Computed values

the Br/Ge2Si3/H slab at electron sheet density ns = 1.2×10¹³ cm⁻² was studied in LDA (charged gate), where its energy-gap Stark shift equals 161 meV and its capacitive equivalent oxide thickness (CET) equals 1.57 nm. Within r²SCAN+rVV10, the (110) surface of ThNiSn [F-43m] (no spin) is found to have a work function Φ of 3.53 eV. Measurements on ZrRu (Pm-3m) find a formation enthalpy of -137 kJ/mol, or -0.712 eV/atom (calorimetry). B2 ZrRu was studied in PBE, where its ΔHf equals -0.65 eV per atom. Within r2SCAN, CoGe (cobalt monogermanide) [No. 62] is found to have a largest local moment of 1.02 μB, a magnetic polarization J of 0.00 T and a magnetic energy difference ΔE = E_other − EFM (lowest-energy other order) of -55 meV per magnetic atom. Experimentally, CuGaO2 (Pna21) has a band gap of 1.47 eV (powder, diffuse reflectance absorption edge). Within HSE06, delafossite copper gallium oxide is found to have a calculated minimum vertical gap between the valence and conduction bands of 3.88 eV. CuBr with 35% CuI, doped with 10^17.5 cm⁻³ Li, grown at 220 °C with anion share 1 was studied in HSE (33% exact exchange) with PBEsol spin-orbit shift, where its EA − EV equals 0.207 eV. Within HSE06 multiphonon and radiative capture coefficients in Shockley-Read-Hall statistics, the lithium–oxygen complex in 4 nm thick Ga24In12N36 is found to have a log10 of the nonradiative SRH lifetime of -6.90 s. Within HSE06, Ca2SiS4 (calcium thiosilicate) [No. 227] is found to have a calculated minimum vertical gap between the valence and conduction bands of 1.74 eV. Li3ScBr6 (lithium scandium bromide) [No. 5] was studied in HSE06, where its calculated minimum vertical gap between the valence and conduction bands equals 4.46 eV, its ρ equals 3.53 g/cm³ and its E_compound − E_competing phases equals 35 meV atom⁻¹. CuNbMoS4 [No. 6] was studied in r2SCAN, where its ρ equals 5.14 g/cm³, its E_compound − E_competing phases equals 15 meV atom⁻¹ and its atomization energy per atom equals 4.95 eV per atom. a (0001)-oriented Li4Sc5Po6Te4 surface [No. 164] was studied in r²SCAN+rVV10, where its γ_surf equals 0.18 J/m2. Within B3LYP-D3(BJ), N-(trimethylsilyl)methylamine (240 °C) is found to have a transition-state energy on oxide of 0.40 eV and a reaction energy (oxide surface) of -0.82 eV. Within r2SCAN, Rh3In6Sn [R-3m] is found to have a magnetic moment of 0.00 Bohr magnetons per atom. FePt7O16 [No. 2] was studied in r2SCAN, where its mean atomic volume equals 10.7 Å³ per atom. Within BEEF-vdW, 2H-YCuO2 is found to have a ΔHf of -2.45 eV per atom. KNa3Th2P4 [No. 164] was studied in r²SCAN+rVV10, where its mean atomic volume equals 25.4 Å³ per atom. Within r2SCAN, Ga2Ti2V2N3 [No. 164] is found to have a ΔHf of -1.22 eV per atom. CsPt5 [No. 191] was studied in PBE, where its ρ equals 15.15 g/cm³, its E_compound − E_competing phases equals 91 meV atom⁻¹, its atomization energy per atom equals 4.65 eV per atom and its density of states at the Fermi level equals 0.98 per eV per atom. Lu2NiIn [No. 63] was studied in r2SCAN, where its magnetic moment equals 0.00 Bohr magnetons per atom. Li3Pd [Fm-3m] was studied in r2SCAN, where its magnetic moment equals 0.00 Bohr magnetons per atom. Within r²SCAN+rVV10, LiNdSe2 [No. 141] is found to have a ΔHf of -1.90 eV per atom. CrOCl2 [Immm] was studied in r²SCAN+U+rVV10, where its mean atomic volume equals 17.8 Å³ per atom. Within r²SCAN+rVV10, a (0001)-oriented Cs2CaTe2 surface [No. 164] is found to have an ionization potential (IP) of 1.67 eV. Experiment gives CdCl2 (R-3m) a band gap of 6.4 eV (single crystal, near-normal-incidence reflectance). CdCl2 (cadmium(II) chloride) [No. 166] was studied in HSE06, where its calculated Eg equals 4.93 eV.